First-principles data

Within revPBE+D3, W10O29 (space group P2/m) (remark: D3 may have made this false) is found to have a cell volume per atom of 14.3 Å3/atom. Experimentally, it has a volume of 13.67 Å³/atom (diffraction).
Within r²SCAN+D4, rocksalt lanthanum monosulfide (space group Fm-3m) is found to have a C33 of 207 GPa, a C44 of 23.8 GPa and a C66 of 23.8 GPa.
Cd1 Cs1 Se3 Y1 (space group Cmcm) was studied in DFT-LDA, where its calculated E_gap equals 2.03 eV. Measurements on Cd1 Cs1 Se3 Y1 (Cmcm) find an optical gap of 2.54 eV (for light along the 11.1 Å axis, at an unstated temperature, by optical absorption, on a single crystal).
Within mBJ, CaV2O6 (space group C2/m) (on the r2SCAN structure) is found to have a calculated smallest valence-to-conduction band separation at the same k-point of 3.66 eV.